Calculated properties

Formula; Symmetry; System; measured; Functional; Remark; Result
Ti2AlC MAX phase; -; +2% (0001) biaxial strain, out-of-plane dimension fixed; "unstrained Ti2AlC (211 MAX phase, P63/mmc): resistivity 36 μΩ cm (300 K); unstrained Ti2AlC (P63/mmc): resistivity 40 μΩ cm (ceramic)"; GGA-PBEsol; -; "ρab (phonon-limited, 300 K) 9.355 uOhm cm; phonon resistivity ρph parallel to c at T = 300 K 37.67 uOhm cm; EPC constant λ 0.159; conduction-electron mean free path at 300 K 14.80 nm"
vanadium aluminum carbide MAX phase; P6_3/mmc; -; resistivity 80 μΩ cm (polycrystal, 295 K, four-probe), resistivity 26 μΩ cm (295 K); r²SCAN; -; "ρab (phonon-limited, 300 K) 14.45 uOhm cm; phonon resistivity ρph parallel to c at T = 300 K 64.03 uOhm cm; EPC constant λ 0.358; conduction-electron mean free path at 300 K 6.749 nm"
hexagonal Ag2O; P-3m1; -; -; r²SCAN; -; "ρab (phonon-limited, 300 K) 36.88 uOhm cm; phonon resistivity ρph parallel to c at T = 300 K 36.94 uOhm cm; EPC constant λ 0.484; conduction-electron mean free path at 300 K 3.550 nm"
fcc iridium; -; +3.6% [001] uniaxial strain; "unstrained Ir (Fm-3m): resistivity 5.3 μΩ cm (293 K), electron–phonon coupling constant 0.34 (by McMillan's formula, from Tc and Debye temperature with mu* = 0.13); unstrained Ir (fcc, Fm-3m): resistivity 4.9 μΩ cm (298 K)"; r²SCAN; -; "ρab (phonon-limited, 300 K) 5.639 uOhm cm; phonon resistivity ρph parallel to c at T = 300 K 5.319 uOhm cm; EPC constant λ 0.483; conduction-electron mean free path at 300 K 7.362 nm"
AlB2-type titanium diboride; P6/mmm; -; resistivity 9 μΩ cm (298 K, probably sintered sample), resistivity 6.5 μΩ cm (single crystal, along c, 293 K); GGA-PBEsol; doubtful; "ρab (phonon-limited, 300 K) 5.997 uOhm cm; phonon resistivity ρph parallel to c at T = 300 K 7.565 uOhm cm"
hexagonal NbVN2; P-6m2; -; -; r²SCAN; -; "ρab (phonon-limited, 300 K) 22.50 uOhm cm; phonon resistivity ρph parallel to c at T = 300 K 21.30 uOhm cm; EPC constant λ 0.203; conduction-electron mean free path at 300 K 11.57 nm"
AlB2-type VB2; P6/mmm; at 10 GPa; VB2 (P6/mmm) at ambient pressure: resistivity 22.7 μΩ cm (298 K, probably sintered sample), resistivity 13 μΩ cm; GGA-PBEsol; -; "ρab (phonon-limited, 300 K) 7.275 uOhm cm; phonon resistivity ρph parallel to c at T = 300 K 5.458 uOhm cm; EPC constant λ 0.291; conduction-electron mean free path at 300 K 11.26 nm"
NiAs-type vanadium phosphide; -; -; -; GGA-PBEsol; -; "ρab (phonon-limited, 300 K) 38.02 uOhm cm; phonon resistivity ρph parallel to c at T = 300 K 22.00 uOhm cm; EPC constant λ 0.335; conduction-electron mean free path at 300 K 5.260 nm"
cubic barium (Ba); Im-3m; -2.4% [111] uniaxial strain; unstrained Ba (Im-3m): resistivity 36 μΩ cm (293 K), resistivity 36 μΩ cm (293 K, electrical conductivity); GGA-PBEsol; -; "ρab (phonon-limited, 300 K) 30.12 uOhm cm; phonon resistivity ρph parallel to c at T = 300 K 31.26 uOhm cm; EPC constant λ 0.285; conduction-electron mean free path at 300 K 8.913 nm"
breithauptite (nickel antimonide); -; -; -; GGA-PBEsol; -; "ρab (phonon-limited, 300 K) 8.203 uOhm cm; phonon resistivity ρph parallel to c at T = 300 K 10.54 uOhm cm; EPC constant λ 0.293; conduction-electron mean free path at 300 K 11.89 nm"
tetragonal TaW; P4/nmm; SL with (m, n) = (4, 4); -; GGA-PBEsol; -; "ρab (phonon-limited, 300 K) 8.486 uOhm cm; phonon resistivity ρph parallel to c at T = 300 K 16.41 uOhm cm; EPC constant λ 0.415; conduction-electron mean free path at 300 K 9.010 nm"
cubic tungsten (W); Im-3m; +1% biaxial strain parallel to (111); "unstrained W (Im-3m): electron–phonon coupling constant 0.26 (femtosecond pump-probe reflectivity); unstrained W (bcc, Im-3m): resistivity 5.65 μΩ cm (300 K), resistivity 5.6 μΩ cm (298 K)"; GGA-PBEsol; -; "ρab (phonon-limited, 300 K) 5.507 uOhm cm; phonon resistivity ρph parallel to c at T = 300 K 5.363 uOhm cm; EPC constant λ 0.304; conduction-electron mean free path at 300 K 16.59 nm"